monoclinic LiMg₂ in C2/c | hybrid DFT (HSE06) | volume 22 Å³/atom
SnHfO3 in R3m | PET-OMAD-S (machine-learned potential) | volume 14 Å³/atom
cubic palladium ditelluride in Pa3̄ | DFT (PBEsol) | volume 24 Å³/atom; vs experimental value: PdTe2 (P-3m1): volume 23.90 Å³/atom (113 K, diffraction)
trigonal AsSeCl in P3m1 | vdW-DF-C09 | volume 23 Å³/atom